| Crystal | Symmetry | Case | Theory | Remark | Result | measured |
|---|---|---|---|---|---|---|
| intermetallic Ag₃Sn | P6₃/mmc, No. 194 | biaxial ε∥ = -1.6%, (10-10) plane | DFT-r2SCAN | - | cell parameter along the c axis 4.707 Å; calculated density 9.840 g/cm3; ⟨dNN⟩ 2.918 Å; shortest Sn–neighbor distance in the first coordination shell 2.949 Å; longest Sn bond length in the first coordination shell 3.055 Å; relative change in the (10-10) interplanar spacing 2.116 % | unstrained Ag3Sn (Pmmn): density = 9.83 g/cm³ (aged filings) |
| Ba₂ScTaO₆ (barium scandium tantalum oxide) | P4/mmm, No. 123 | [001] axis strained uniaxially by -1% | DFT-PBEsol | - | unit-cell edge length a 4.093 Å; cell parameter along the c axis 8.195 Å; calculated density 7.215 g/cm3; ⟨dNN⟩ 2.160 Å; shortest O–neighbor distance in the first coordination shell 1.939 Å; longest O bond length in the first coordination shell 2.159 Å | - |
| YCuSn₂S₄ (yttrium copper tin sulfide) | P2/m, No. 10 | - | DFT-HSE06 | doubtful: it includes the strain energy of another functional's geometry | ΔEf -0.82 eV/atom | - |
| C₁₇H₂₂B₁₀ | P-1, No. 2 | pressurized to 2 GPa | r2SCAN+D4 | - | electron effective mass 3.50 m_0 | - |
| intermetallic Mn₂Ir | C2/m, No. 12 | - | PET-OMat-S (machine-learned potential) | - | ΔEf -0.15 eV/atom | - |
| Au₃Cu₄Si (gold copper silicide) | P4/mmm, No. 123 | pressurized to 6 GPa | DFT-PBEsol | - | cell volume per atom 13.3 Å^3/atom | - |
| 2H-niobium(IV) selenide | - | uniaxial strain ∥ [11-20]: +2%, transverse dimensions constant | r2SCAN+D3(BJ) | - | average DOS within approximately ±0.2 eV of the Fermi level 0.952 states/eV per atom; energy relative to the unstrained structure 3.892 meV atom⁻¹; tension-positive uniaxial stress 2.798 GPa | - |
| intermetallic RuPd₃ | Pm-3m, No. 221 | - | DFT (LDA) | - | computed Eg 0.00 eV | - |
| Ti₄Ta₄TeSe₃ | I4mm, No. 107 | - | r2SCAN+rVV10+SOC | - | average DOS within approximately ±0.4 eV of the Fermi level 0.583 states/eV per atom | - |
| Mg₂TaO₃ (magnesium tantalum oxide) | P-3m1, No. 164 | - | DFT-HSE06 | - | average DOS within approximately ±0.2 eV of the Fermi level 0.097 states/eV per atom | - |
| intermetallic Au₃Al₅ | Pmmm, No. 47 | - | MS2 | - | average DOS within approximately ±0.2 eV of the Fermi level 0.331 states/eV per atom | - |
| C₄H₅F₃O₃ | P-1, No. 2 | pressurized to 6 GPa | TPSSh | - | computed minimum direct band gap 6.158 eV | - |
| Pb₄STe₃ | P4/mmm, No. 123 | [001] axis strained uniaxially by -1% | DFT-r2SCAN | - | computed Eg 0.46 eV | - |
| manganese ditelluride (MnTe₂) | Cmce, No. 64 | biaxial ε∥ = +0.8%, (001) plane | rev-vdW-DF2 | - | cell volume per atom 25.8 Å^3/atom | unstrained MnTe2 (Pa-3): volume = 27.89 Å³/atom (diffraction) |
| intermetallic TiTaCo₂Al₄ | Pmm2, No. 25 | biaxial ε∥ = +1.5%, (010) plane | DFT-PBEsol | - | cell volume per atom 14.2 Å^3/atom | - |
| zinc orthosilicate phase II | - | [001] axis strained uniaxially by -2% | DFT-PBEsol | - | energy relative to the unstrained structure 1.207 meV atom⁻¹; tension-positive uniaxial stress -1.604 GPa | - |